PBE predicts that a (110)-oriented surface of GeSiW (space group No. 107) (d_slab = 11.6 Å) has a surface energy of 2.0 J m-2.
PBEsol gives the point defect Sb(Bi) (q = 0) in kyawthuite (bismuth antimonate) (supercell size: 36 atoms, reference: pure elements) an energy of formation of -0.1 eV.
PBEsol gives a (10-10)-oriented surface of CrMnTe₂ (space group No. 164) (d_slab = 7.1 Å) an electron work function of 4.5 eV.
PBE gives a (11-20)-oriented surface of GaInPSb (space group No. 156) (d_slab = 4.2 Å) a calculated Eg^dir of 1.462 eV.
PBE gives a (11-20)-oriented surface of B4 magnesia (d_slab = 5.0 Å) a valence band maximum below the vacuum level of 5.3 eV. Experiment gives MgO (Fm-3m) an ionisation energy of 9.1 eV (UPS).
PBEsol predicts that the point defect Oᵢ (q = 0) in fcc iridium (space group No. 225) (supercell size: 27 atoms, reference: pure elements) has an energy of formation of 3.2 eV.
PBEsol predicts that a (110)-oriented surface of chalcopyrite copper indium diselenide (d_slab = 6.1 Å) has a valence band maximum below the vacuum level of 5.1 eV. Measurements on CuInSe2 (I-42d) find an ionisation energy of 5.65 eV (single crystal, (011) face, photoelectron spectroscopy).
HSE06@PBE predicts that the (001) surface of LiAlO2 (space group P41212) (6.3 Å film) has an electron affinity of 2.2 eV.
PBE gives tetragonal barium plumbate (space group No. 140) an average volume per atom of 16 Å³ per atom. When BaPbO3 (C2/m) is measured, the volume is 15.47 Å³/atom (diffraction).
HSE06@PBE gives the (010) surface of CdPbO2 (space group P21/m) (8.0 Å film) a calculated Eg^dir of 3.283 eV.
optB88-vdW predicts that the point defect Va(Si) (q = 0) in C₂SiW (space group No. 160) (calculated in a cell of 28 atoms) has a mean density of states in a window of roughly ±0.4 eV centred on EF of 0.374 states/eV per atom.
LDA gives a (001)-oriented surface of low cristobalite (silicon dioxide) (d_slab = 7.1 Å) an electron affinity of 4.9 eV. As measured, SiO2 (phase not stated) has an electron affinity of 0.9 eV.
PBE gives a neutral Te vacancy (next to 2 Li and 4 Sc) in NaLiSc2Te4 (space group P4/mmm) (32-atom cell, from the pure elements) an energy of formation of 2.5 eV.
r²SCAN predicts that the point defect In(Sb) (q = 0) in As₂In₃Sb (space group No. 156) (calculated in a cell of 24 atoms) has an average outward relaxation of the first-neighbor shell around the defect of 0.003 Å and a maximum host-atom displacement Δr_max of 0.084 Å.
PBE0@PBE gives the point defect Oᵢ (q = 0) in α-aluminium oxide (space group No. 167) (calculated in a cell of 40 atoms) a calculated maximum bandgap in the neighbourhood of the Fermi energy of 8.017 eV and a calculated E_LUMO − E_HOMO of 8.017 eV. Experiment gives undoped Al2O3 (α, R-3c) a band gap of 8.8 eV (direct).
r2SCAN+D3(BJ) predicts that a 2D sheet of In₂SSe (space group No. 8) (number of layers: 3) has an average nearest-neighbor distance of 2.584 Å, an out-of-plane distance between the outermost atoms of 12.31 Å and a mean spacing of neighbouring layers of 4.594 Å.
r2SCAN+D3(BJ) predicts that a 2D sheet of GaS₃Sb₃SeTe₂ (space group No. 8) (number of layers: 2) (remark: doubtful) has an electron affinity of 5.6 eV.
SevenNet-l3i5 (machine-learned potential) predicts that the point defect N(O) (site 1 of 2) in yttrium scandate (space group No. 155) (1/18 substitution) has a ΔE_sub of 5.2 eV.
PBE+D3(BJ)-ATM gives a neutral Pt vacancy in PtPd2 (space group P-3m1) (24-atom cell) (remark: doubtful) a mean density of states in a window of roughly ±0.4 eV centred on EF of 1.504 states/eV per atom.
LDA gives a (100)-oriented surface of AsCuSiZr (space group No. 129) (d_slab = 5.5 Å) an electron work function of 4.6 eV.
PBE predicts that N₃NbTa₅ (space group No. 8) has an a-axis lattice constant of 5.308 Å, a cell parameter along the b axis of 9.213 Å, a lattice constant c of 4.962 Å, a calculated density of 14.23 g cm⁻³, an average nearest-neighbor distance of 2.157 Å and an angle between the a and c axes of the conventional cell of 90.06 deg.
PBEsol gives a (10-10)-oriented surface of 6H-zinc(II) sulfide (d_slab = 7.7 Å) an electron affinity of 4.1 eV. Experiment gives ZnS (zincblende, F-43m) an electron affinity of 3.9 eV.
PBE predicts that the point defect Au(Zn) in PdSi₂SrZn (space group No. 119) (1/5 substitution) has an a-axis lattice constant of 4.303 Å, a lattice constant c of 10.24 Å, an average of the 4 shortest interatomic distances from the doping site of 2.542 Å and a lattice volume change on a per-atom basis of 0.743 %.
LDA gives the point defect In(Cd) (site 1 of 2) in Cd₂MgO₄Zn (space group No. 156) (1/8 substitution) (remark: doubtful: it includes the strain energy of another functional's geometry) a ΔE_sub of -0.9 eV.
rev-vdW-DF2 predicts that a 2D sheet of boron phosphide (space group No. 194) (number of layers: 2) (remark: without LO-TO splitting) has a highest Γ-point phonon frequency of 960 1/cm.
PBE gives a neutral O interstitial in HfZrGe2O8 (space group I-4) (24-atom cell, from the pure elements) an energy of formation of 2.3 eV.
PBEsol gives Ge₂N₄Sn (space group No. 11) a conduction-band effective mass of 0.19 m0.
r²SCAN predicts that AgCu₆ (space group No. 12) has an a-axis lattice constant of 8.234 Å, a cell parameter along the b axis of 3.643 Å, a lattice constant c of 5.811 Å, a calculated density of 9.401 g cm⁻³, an average nearest-neighbor distance of 2.522 Å and an angle between the a and c axes of the conventional cell of 97.64 deg.
LDA predicts that the point defect Bi(Ge) in GeSSb₂Te₃ (space group No. 160) (1/4 substitution) (remark: doubtful: it includes the strain energy of another functional's geometry) has a ΔE_sub of 0.2 eV.
PBEsol gives the point defect Va(Zn) (q = 0) in HgTe₂Zn (space group No. 186) (supercell size: 32 atoms, reference: pure elements) (remark: doubtful) an energy of formation of 1.7 eV.
PBE+D3(BJ) gives the point defect As(Te) in In₄S₂SeTe (space group No. 156) (1/4 substitution) (remark: doubtful) a total spin moment ms of the cell of 0.495 μ_B and a max. atomic spin moment ms of 0.092 μ_B.
PBEsol predicts that C₆Si₅Sn (space group No. 8) has an a-axis lattice constant of 16.46 Å, a cell parameter along the b axis of 3.152 Å and a lattice constant c of 5.188 Å.